DFT results

PBE0@PBE predicts that wurtzite InP (P63mc) has a calculated min. direct gap of 2.018 eV. In the lab, InP (P63mc) shows a band gap of 1.42 eV (nanostructure, 300 K, photoluminescence).